Computed values

Q: What does BEEF-vdW give for Mn4OSe3 (I-42m)?
A: The E_f is -0.84 eV per atom.

Task: estimate the vdW-DF3-opt2 result for chalcopyrite AgGaS2 (I-42d).
Answer: E_f -0.53 eV per atom
When it is measured, the formation enthalpy is -302.8 kJ/mol (298 K, EMF).

Task: estimate the r2SCAN result for MgZrFe4 (F-43m).
Answer: E_f -0.04 eV per atom

Task: estimate the HSE06 result for RbBe2(BO3)F2 (R32).
Answer: E_f -2.95 eV per atom

Q: What does r2SCAN+rVV10 give for Ca2CdSb2 (Pnma)?
A: The E_f is -0.96 eV per atom.

Task: estimate the r2SCAN result for IrGa3 (Pnma).
Answer: E_f -0.40 eV per atom
In the lab, IrGa3 (P42/mnm) shows a formation enthalpy of -165 kJ/mol (298 K, direct synthesis calorimetry).

Q: What does optB86b-vdW give for (H3O)I·H2O (P1)?
A: The E_f is -0.78 eV per atom.

Task: estimate the r2SCAN+U result for RbCr3O8 (P-3).
Answer: E_f -1.95 eV per atom

Q: What does r2SCAN+rVV10 give for B8Se12S3I6 (P63/m)?
A: The E_f is -0.16 eV per atom.

Task: estimate the r2SCAN+U result for Sr2MnFeO6 (Fm-3m).
Answer: E_f -2.37 eV per atom

Task: estimate the r2SCAN+U result for U4O11 (C2/m).
Answer: E_f -3.26 eV per atom

Task: estimate the PBEsol result for antiperovskite Lu3InN (Pm-3m).
Answer: E_f -1.08 eV per atom